DFT results

| formula | symmetry | experiment | theory | remark | result |
|---|---|---|---|---|---|
| indium monotelluride (InTe) | No. 160 | - | r2SCAN and r2SCAN+rVV10 | - | electronic permittivity 8.56; ionic permittivity 2.15; refractive index 2.93; birefringence 0.108; reflectance below the gap 0.241; electronic polarisability 12.2 Å³ per formula unit |
| Na4 O3 Sn1 | No. 9 | - | r2SCAN | - | electronic permittivity 3.48; ionic permittivity 4.33; refractive index 1.87; birefringence 0.046; reflectance below the gap 0.091; electronic polarisability 14.3 Å³ per formula unit |
| sodium nickel carbonophosphate (Na<sub>3</sub>Ni(CO<sub>3</sub>)(PO<sub>4</sub>)) | No. 11 | - | r2SCAN+U and HSE06 | - | electronic permittivity 2.51; ionic permittivity 3.82; refractive index 1.58; birefringence 0.066; reflectance below the gap 0.051; electronic polarisability 11.8 Å³ per formula unit |
| praseodymium indate (PrInO<sub>3</sub>) | No. 62 | - | HSE06 | - | electronic permittivity 4.20; refractive index 2.05; birefringence 0.043; reflectance below the gap 0.118; electronic polarisability 8.55 Å³ per formula unit |
| As1 Be1 Li1 | No. 129 | - | r2SCAN | - | electronic permittivity 8.09; ionic permittivity 7.05; refractive index 2.84; birefringence 0.322; reflectance below the gap 0.230; electronic polarisability 7.26 Å³ per formula unit |
| 2H-AgGaO2 | P63/mmc | - | r2SCAN | - | electronic permittivity 5.57; ionic permittivity 5.07; refractive index 2.36; birefringence 0.098; reflectance below the gap 0.164; electronic polarisability 6.90 Å³ per formula unit |
| BaBi2Mo4O16 | C2/c | - | r2SCAN | - | electronic permittivity 4.47; ionic permittivity 21.1; refractive index 2.11; birefringence 0.142; reflectance below the gap 0.128; electronic polarisability 42.8 Å³ per formula unit |
| Al1 O6 V1 Y2 | No. 14 | - | r2SCAN+U and HSE06 | - | electronic permittivity 4.12; ionic permittivity 13.4; refractive index 2.03; birefringence 0.014; reflectance below the gap 0.116; electronic polarisability 13.1 Å³ per formula unit |
| In2 S5 Te1 | No. 1 | - | r2SCAN and r2SCAN+rVV10 | - | electronic permittivity 6.27; ionic permittivity 10.4; refractive index 2.50; birefringence 0.509; reflectance below the gap 0.184; electronic polarisability 33.6 Å³ per formula unit |
| Ga1 In1 S1 Te3 Zn1 | No. 1 | - | r2SCAN and r2SCAN+rVV10 | - | electronic permittivity 8.03; ionic permittivity 3.11; refractive index 2.83; birefringence 0.117; reflectance below the gap 0.229; electronic polarisability 34.6 Å³ per formula unit |
| β-yttrium disilicate | No. 12 | Y2Si2O7 (phase not stated): refractive index 1.731 (at 589 nm, least principal value) | r2SCAN | - | electronic permittivity 3.06; ionic permittivity 5.62; refractive index 1.75; birefringence 0.063; reflectance below the gap 0.074; electronic polarisability 13.9 Å³ per formula unit |
| thorium selenite (Th(SeO<sub>3</sub>)<sub>2</sub>) | No. 14 | - | HSE06 | - | electronic permittivity 3.44; refractive index 1.85; birefringence 0.088; reflectance below the gap 0.090; electronic polarisability 15.0 Å³ per formula unit |
| Ba2 O6 Sb1 Tb1 | No. 225 | - | HSE06 | - | electronic permittivity 3.82; refractive index 1.96; birefringence 0.000; reflectance below the gap 0.105; electronic polarisability 17.5 Å³ per formula unit |
| Cs2NaCeCl6 | Fm-3m | - | HSE06 | - | electronic permittivity 2.58; refractive index 1.61; birefringence 0.000; reflectance below the gap 0.054; electronic polarisability 27.1 Å³ per formula unit |
| Ba4 Ni1 O8 Sb1 | No. 65 | - | HSE06 | - | electronic permittivity 4.62; refractive index 2.15; birefringence 0.265; reflectance below the gap 0.133; electronic polarisability 28.5 Å³ per formula unit |
| niobium tetrachloride (NbCl<sub>4</sub>) | No. 12 | - | r2SCAN and r2SCAN+rVV10 | - | electronic permittivity 4.30; ionic permittivity 2.89; refractive index 2.07; birefringence 0.526; reflectance below the gap 0.122; electronic polarisability 15.2 Å³ per formula unit |
| 21H-silicon carbide | - | SiC (6-layer polytype, P63mc): size of the birefringence 0.043 (at 589 nm, Thibault's sodium-light value); SiC (moissanite): refractive index 2.65 (single crystal, synthetic gemstone); SiC (phase not stated): electronic permittivity 6.7 (approximate) | HSE06 | - | electronic permittivity 6.42; refractive index 2.53; birefringence 0.037; reflectance below the gap 0.188; electronic polarisability 3.18 Å³ per formula unit |
| As2 Mn1 O8 Sr1 | No. 12 | - | HSE06 | - | electronic permittivity 3.70; refractive index 1.92; birefringence 0.124; reflectance below the gap 0.100; electronic polarisability 17.8 Å³ per formula unit |
| BeGeAs2 | I-42d | - | r2SCAN | - | electronic permittivity 11.2; ionic permittivity 1.06; refractive index 3.34; birefringence 0.016; reflectance below the gap 0.291; electronic polarisability 14.6 Å³ per formula unit |
| Mg2 O6 V1 W1 | No. 1 | - | r2SCAN+U and HSE06 | - | electronic permittivity 5.18; ionic permittivity 12.8; refractive index 2.28; birefringence 0.271; reflectance below the gap 0.152; electronic polarisability 14.6 Å³ per formula unit |
| Sr3Mn2O6 | R-3c | - | r2SCAN+U and HSE06 | - | electronic permittivity 4.20; ionic permittivity 9.52; refractive index 2.05; birefringence 0.152; reflectance below the gap 0.118; electronic polarisability 18.0 Å³ per formula unit |
| Na1 P1 Sr1 | No. 189 | - | HSE06 | - | electronic permittivity 6.63; refractive index 2.57; birefringence 0.017; reflectance below the gap 0.194; electronic polarisability 11.7 Å³ per formula unit |
| strontium lanthanum aluminate (SrLaAlO<sub>4</sub>) | No. 107 | SrLaAlO4 (I4/mmm): refractive index 1.9865 (at 589 nm, greatest principal value); SrLaAlO4 (tetragonal, I4/mmm): electronic permittivity 4.2 (along c, infrared reflectance) | HSE06 | - | electronic permittivity 3.83; refractive index 1.96; birefringence 0.016; reflectance below the gap 0.105; electronic polarisability 10.3 Å³ per formula unit |
| Ce1 Li2 N2 | No. 164 | - | HSE06 | - | electronic permittivity 6.78; refractive index 2.60; birefringence 0.473; reflectance below the gap 0.198; electronic polarisability 9.46 Å³ per formula unit |
| skutterudite iridium triantimonide | - | - | r2SCAN | - | electronic permittivity 19.5; ionic permittivity 5.64; refractive index 4.42; birefringence 0.000; reflectance below the gap 0.398; electronic polarisability 20.8 Å³ per formula unit |
| Ag1 Ba1 F6 Rh1 | No. 149 | - | HSE06 | - | electronic permittivity 2.38; refractive index 1.54; birefringence 0.054; reflectance below the gap 0.046; electronic polarisability 11.9 Å³ per formula unit |
| F4 Fe1 K2 | No. 139 | - | HSE06 | - | electronic permittivity 2.04; refractive index 1.43; birefringence 0.011; reflectance below the gap 0.031; electronic polarisability 6.90 Å³ per formula unit |
| Ag2 S2 Se2 Sn1 Sr1 | No. 5 | - | HSE06 | - | electronic permittivity 6.46; refractive index 2.54; birefringence 0.299; reflectance below the gap 0.190; electronic polarisability 30.8 Å³ per formula unit |
| sodium hexafluoroantimonate (NaSbF<sub>6</sub>) | No. 225 | - | r2SCAN | has imaginary modes | electronic permittivity 1.71; refractive index 1.31; birefringence 0.000; reflectance below the gap 0.018; electronic polarisability 6.57 Å³ per formula unit; highest polar longitudinal frequency 698 cm-1 |
| Cs1 F3 O1 V1 | No. 55 | - | r2SCAN+U and HSE06 | - | electronic permittivity 2.42; ionic permittivity 4.42; refractive index 1.56; birefringence 0.054; reflectance below the gap 0.047; electronic polarisability 7.93 Å³ per formula unit |
| Tl2Nb6VCl18 | R-3 | - | r2SCAN+U and HSE06 | - | electronic permittivity 5.05; ionic permittivity 7.00; refractive index 2.25; birefringence 0.050; reflectance below the gap 0.148; electronic polarisability 85.0 Å³ per formula unit |
| Al1 Cr3 Mn2 S8 | No. 166 | - | HSE06 | - | electronic permittivity 6.89; refractive index 2.62; birefringence 0.079; reflectance below the gap 0.201; electronic polarisability 40.9 Å³ per formula unit |